* orthorhombic AgAu2BiO (space group Imma, orthorhombic): r2SCAN+rVV10 atomic volume 21 A^3/atom
* pyrite-type PdAs2: DFT-r2SCAN atomic volume 18 A^3/atom [measured: volume 17.87 Å³/atom (diffraction)]
* AlBN2 (space group Pmc21): DFT-r2SCAN atomic volume 10 A^3/atom
* orthorhombic AlMo4N5 (space group P21212, orthorhombic): DFT-r2SCAN atomic volume 11 A^3/atom
* orthorhombic Cd2BiBr (space group Pna21, orthorhombic): r2SCAN+rVV10 atomic volume 35 A^3/atom
* SiB2O5 (space group C2221), no spin: r2SCAN+rVV10 atomic volume 11 A^3/atom
* MgFe2RuO6 (space group R3): DFT-r2SCAN atomic volume 10 A^3/atom
* hexagonal RbVF3 (space group P63/mmc, hexagonal): DFT-r2SCAN atomic volume 16 A^3/atom [measured: RbVF3 (Pm-3m): volume 14.63 Å³/atom (diffraction)]
* Mg2Al2O5 (space group Cm): DFT-r2SCAN atomic volume 9 A^3/atom
* orthorhombic InGe3N5 (space group Pna21, orthorhombic): DFT-r2SCAN atomic volume 13 A^3/atom
* orthorhombic Hf2TiO5 (space group Amm2, orthorhombic): r2SCAN+U atomic volume 14 A^3/atom
* monoclinic MgMo2O7 (space group P21/c, monoclinic): r2SCAN+rVV10 atomic volume 15 A^3/atom [measured: volume 15.68 Å³/atom (diffraction)]